{"formula": "TiTaNb2Ru4", "sg": "Amm2", "case": "at 4 GPa", "xc": "MACE-MPA-0 (machine-learned potential)", "average volume per atom [Å³ per atom]": 15.5}
{"formula": "Na2CdGe", "sg": "F-43m", "xc": "DFT-PBE", "average volume per atom [Å³ per atom]": 22.2}
{"formula": "Ta2VMn", "sg": "P2/m", "xc": "vdW-DF-cx", "minimum optical phonon frequency ω_min at the Γ point (imaginary modes negative) [cm^-1]": 118.6}
{"formula": "RuIrNiAl3", "sg": "P4mm", "xc": "MACE-MPA-0 (machine-learned potential)", "isotropic shear modulus μ (Hill approximation) [GPa]": 107.8, "Young's modulus (Voigt–Reuss–Hill average) [GPa]": 273.6, "C11 [GPa]": 330.3, "C12 [GPa]": 137.2, "C13 [GPa]": 127.4, "C33 [GPa]": 334.2}
{"formula": "GeSi2C2Sn", "sg": "Imm2", "case": "+0.75% biaxial strain parallel to (010)", "xc": "TPSS", "average DOS within approximately ±0.2 eV of the Fermi level [states/eV per atom]": 0.251}
{"formula": "gamma-brass (Cu5Zn8)", "xc": "DFT-PBE", "a-axis length [Å]": 8.883, "crystal density [g/cm³]": 7.966, "⟨d_NN⟩ [Å]": 2.547, "experiment": "a = 8.878 Å (diffraction)"}
{"formula": "HfZrN2Br2", "case": "freestanding sheet", "xc": "DFT-HSE06", "remark": "doubtful", "conduction band minimum below the vacuum level [eV]": 4.05}
{"formula": "cubic ReO3", "xc": "DFT-r2SCAN", "remark": "doubtful", "average DOS within approximately ±0.2 eV of the Fermi level [states/eV per atom]": 0.217}